According to PBEsol, the (110) surface of CeAlSi (I41md) (4.4 Å film) has a surface energy of 1.32 J/m².
At the PBEsol level, a (11-20) slab of rhombohedral ordered Sr0.25Ca0.75O (R-3m) (thickness t = 3.4 Å) shows a surface energy of 1.14 J/m².
According to PBE, lanthanum incorporated on the strontium sublattice (site 1 of 2) in tetragonal Sr3NbTi2O9 (P4/mmm) (1-in-6 replacement) has a density of states within about 0.4 eV of the Fermi level of 0.225 states/eV per atom.
At the LDA level, a neutral bismuth monovacancy (site 2 of 2) in rhombohedral MgBi2TiO6 (R3) (30 atoms/cell) shows a mean outward shift of the defect site's first shell of neighbours of 0.213 Å and a largest shift of a host atom of 0.459 Å.
At the AM05 level, Ni3Al4 (C2/m) (remark: doubtful: it includes the strain energy of another functional's geometry) shows a formation energy of -0.33 eV per atom.
According to PW91, a (11-20) slab of rhombohedral ordered Ba0.5Ca0.5F2 (R-3m) (thickness t = 8.4 Å) (remark: doubtful: it includes the strain energy of another functional's geometry) has a surface energy of 0.47 J/m².
According to LDA, zinc incorporated on the cobalt sublattice in ThCr2Si2-type BaCo2As2 (Zn doping level: 25%) has a density of states within about 0.4 eV of the Fermi level of 0.871 states/eV per atom, a spin polarisation near the Fermi level of -4.52 %, a net spin moment of the cell of 1.385 μB and a largest spin moment on one atom of 0.485 μB.
According to PBEsol, trigonal AgCu (P3m1) has a lattice constant a of 2.742 Å, a lattice constant c of 8.727 Å, a density of 10.02 g/cm³, a mean distance to the nearest neighbour of 2.591 Å and a shortest distance between two atoms of 2.485 Å. In the lab, AgCu (amorphous) shows a density of 9.75 g/cm³ (metallic glass).
At the EAM (force field) level, a (100) slab of monoclinic AlCu (C2/m) (thickness t = 4.3 Å) shows a surface energy of 1.19 J/m².
At the PBEsol level, a (100) slab of orthorhombic GaAl2Sb3 (Imm2) (thickness t = 8.7 Å) shows an electron affinity of 4.16 eV.
At the PBE level, γ-tin nitride shows a calculated widest gap near the Fermi level of 0.243 eV and a calculated gap between filled and empty levels of 0.243 eV. Measurements on it find a band gap of 1.55 eV (γ, spinel).
According to SCAN, a neutral niobium monovacancy (site 2 of 2) in trigonal NbSiC2 (P3m1) (32 atoms/cell) has a density of states within about 0.4 eV of the Fermi level of 0.249 states/eV per atom.
According to PBEsol, trigonal Sc2GaN3 (P-3m1) has a lattice constant a of 3.128 Å and a lattice constant c of 7.502 Å.
According to r2SCAN, magnesium aluminate spinel (remark: doubtful: it includes the strain energy of another functional's geometry) has a formation energy of -3.31 eV per atom. In experiments on it, the formation enthalpy is -2300.3 kJ/mol (spinel, 298 K, assessed for consistency with phase equilibria).
According to MACE-MPA-0 (machine-learned potential), anatase-type ZrO2 (I41/amd) has a volume of 15.0 Å³ per atom. In experiments on ZrO2 (P21/c), the volume is 11.88 Å³/atom (diffraction).
According to r2SCAN, tetragonal ordered Si0.25Ge0.75 (P-4m2) has a calculated widest gap near the Fermi level of 0.562 eV and a calculated gap between filled and empty levels of 0.562 eV.
At the RPBE level, a (11-20) slab of rhombohedral ordered Mg0.2Zn0.8Te (R3m) (thickness t = 6.6 Å) shows an electron affinity of 3.24 eV.
According to rVV10, arsenic incorporated on the tellurium sublattice (site 3 of 5) in monoclinic ordered MoSe0.75Te1.25 (Cm) (As doping level: 20%) has a mean distance from the doped site to its 3 nearest neighbours of 2.547 Å and a change in volume per atom of -4.392 %.
At the MACE-MPA-0 (machine-learned potential) level, a (11-20) slab of trigonal SnGe2SeTe2 (P3m1) (thickness t = 4.2 Å) shows a surface energy of 0.17 J/m².
At the PBE level, rhombohedral ordered AlP0.5As0.5 (R3m) shows a lowest optical phonon at the zone centre (negative if imaginary) of 64.16 cm⁻¹.
At the r2SCAN level, a neutral In-on-As antisite (site 4 of 4) in In6PAs4Sb (Pm) (24-atom cell) shows a mean outward shift of the defect site's first shell of neighbours of 0.119 Å and a largest shift of a host atom of 0.144 Å.
At the SevenNet-l3i5 (machine-learned potential) level, orthorhombic Sr5CdO6 (Pmmm) shows a volume of 16.9 Å³ per atom.
According to PBEsol, tetragonal LaNi2Ge2 (I4/mmm) has a formation energy of -0.73 eV per atom.
According to HSE06, a (100) slab of orthorhombic Ge5Si (Imm2) (8.0 Å film with H-terminated surfaces) has a calculated smallest direct gap of 1.915 eV.
According to PBE, monoclinic HfMoWTiO8 (Pm) has a net magnetic moment of 0.15 μB per atom.
At the PBE level, a (010) slab of orthorhombic CdHg4Se4Te (Imm2) (thickness t = 4.5 Å) shows a mean distance to the nearest neighbour of 2.637 Å, a distance between the film's outermost nuclei of 3.120 Å and a shortest distance between two atoms of 2.613 Å.
At the PBE+D3 level, cubic Cs2CaZnBr6 (Fm-3m) shows a shear modulus (Hill average) of 13.85 GPa, a Young's modulus (Hill average) of 35.64 GPa, an elastic constant C11 of 43.50 GPa, an elastic constant C12 of 19.92 GPa and an elastic constant C44 of 15.43 GPa.
At the LDA level, orthorhombic ordered MoS1.5Se0.5 (Pmn2_1) shows a calculated widest gap near the Fermi level of 0.723 eV and a calculated gap between filled and empty levels of 0.723 eV. In experiments on MoS1.5Se0.5 (alloy, P63/mmc), the optical gap is 1.79 eV (1 layer, photoluminescence).
At the r2SCAN level, the (11-20) surface of In2AlNP2 (P3m1) (7.7 Å film) shows an electron affinity of 4.35 eV.
At the LDA level, the (11-20) surface of Si2CGe (R3m) (10.0 Å film) (remark: doubtful: it includes the strain energy of another functional's geometry) shows a surface energy of 0.75 J/m².
At the PBEsol level, a neutral carbon monovacancy in orthorhombic Ti3CN2 (Immm) (supercell size: 30 atoms, reference: pure elements) shows a formation energy of 0.84 eV.
According to PBEsol, the (100) surface of SnSi3 (Pmn21) (8.1 Å film, hydrogen-capped) has a calculated band gap of 1.07 eV.